First-principles data

| compound | symmetry | case | functional | result | experimental value |
|---|---|---|---|---|---|
| Hg3Se2Te | No. 5 | - | LDA (VWN) | calculated minimum direct band gap 0.454 eV | - |
| tilasite (CaMgAsO4F) | - | external pressure of 4 GPa | HSE | calculated minimum direct band gap 6.546 eV | - |
| cubic Cu3N | - | uniaxially strained by -1.5% along [111] | HSE | calculated minimum direct band gap 1.665 eV; strain energy per atom 0.620 meV per atom; uniaxial stress (tension positive) -0.933 GPa | Cu3N (Pm-3m): smallest direct gap = 2.15 eV (film, deposited in pure N2 at 5.0 Pa, Tauc plot) |
| CdSiS3 | No. 148 | - | PBEsol+D3(BJ) | calculated minimum direct band gap 1.467 eV | - |
| Cd2Zn3Se5 | R3m | - | HSE | calculated minimum direct band gap 1.736 eV | - |
| Pb2Hg3Te5 | I-4m2 | - | r²SCAN0 | calculated minimum direct band gap 1.696 eV | - |
| KSrBiI6 | No. 149 | with the lattice vectors of KCaBiI6 | HSE | calculated minimum direct band gap 3.706 eV | - |
| CdTiTeO6 | No. 149 | - | DFT-LDA | calculated minimum direct band gap 2.402 eV | - |
| cubic antiperovskite Mg3NSb | - | external pressure of 10 GPa | HSE | calculated minimum direct band gap 1.548 eV | Mg3NSb (Pm-3m): smallest direct gap = 1.3 eV (film, 295 K, optical absorption onset) |
| Sr2Ag2AsPO8 | No. 38 | uniaxially strained by -1% along [010] | HSE | calculated minimum direct band gap 4.159 eV | - |
| SrCa2As2 | No. 164 | with the lattice vectors of SrCa2P2 | mBEEF | calculated minimum direct band gap 2.457 eV | - |
| Ba2Te2SeS | P1 | -1.2% biaxial strain in the (001) plane | vdW-DF | calculated minimum direct band gap 0.432 eV | - |
| GeSiC2 | No. 160 | sheared by +3.6% between the [1-100] and [0001] axes | r²SCAN | calculated minimum direct band gap 1.975 eV | - |
| orthorhombic SiS2 | - | uniaxially strained by -3% along [100] | HSE06+D3 | calculated minimum direct band gap 4.528 eV | - |
| Sr3ZnN2O | No. 123 | with the lattice vectors of Ba3ZnN2O | revM06 | calculated minimum direct band gap 2.744 eV | - |
| RbIn4I5 | No. 87 | (001)-plane biaxial strain: +1.5% | DFT-LDA | calculated minimum direct band gap 1.322 eV | - |